compound  space group  case  experimental value  method  mean atomic volume [Å³ per atom]
ZnTiIrGa  F-43m, cubic  -  -  MACE-MPA-0 (machine-learned potential)  14.7
CdCN2  R-3m, rhombohedral  +1.6% isotropic strain within the (11-20) plane  unstrained CdCN2 (R-3m): volume 13.10 Å³/atom (diffraction)  SevenNet-l3i5+D3(BJ) (machine-learned potential)  13.6
KAuSe2  P4/mbm  -3% biaxial strain in the (100) plane  unstrained KAuSe2 (P4/mbm): volume 27.16 Å³/atom (diffraction)  LDA  24.6
AlIn3Te4  Pm-3m  -  -  HSE06  28.7
MgGa2S3Se  P1  -  -  HSE06  23.3
SnZn4Te5  P3m1, trigonal  -  -  MACE-MPA-0 (machine-learned potential)  32.7
MgCd4Te5  I-4  -  -  r²SCAN  34.9
n = 3 Ruddlesden–Popper Sr4Ti3O10  -  -0.5% isotropic strain within the (001) plane  -  rigid-ion Morse (force field)  12.8
Sc6Al2CO  Fm-3m, cubic  -  -  WC  17.0
La3As2S  P-3m1, trigonal  -  -  revTPSS  27.9
In4Sn4BiSb3  P-43m, cubic  -  -  HSE06  32.7
ScLa2Y  P4/mmm, tetragonal  -  -  optB88-vdW  32.1
K2NaTiOF5  I4mm  -  -  AM05  15.0
hexagonal Pd2Ge  P-62m, hexagonal  +3% isotropic strain within the (0001) plane  -  PBEsol  14.7
TiTaCSi  Pmm2  -  -  HSE06  13.8
ZrGaAl2  I4/mmm, tetragonal  P = 10 GPa  -  LDA  15.5
half-Heusler LiZnP  -  -  volume 16.08 Å³/atom (diffraction)  PBEsol  15.1
ZrPd2In  P63/mmc, hexagonal  -  -  PET-OMAD-S (machine-learned potential)  18.2
SrAlGaB2O7  R3, rhombohedral  -  -  MACE-MPA-0 (machine-learned potential)  14.7
RbNaCa2P2  P4mm, tetragonal  -  -  MS1  31.5
Ga2AsBi  I-42d  -  -  PET-OMAD-S (machine-learned potential)  26.8
NbNi2Al  P63/mmc, hexagonal  -  -  WC  13.3
V3MoW  Cmcm, orthorhombic  -  -  GAM  14.3
Au2Ga2SSe3  C2, monoclinic  -  -  AM05  23.6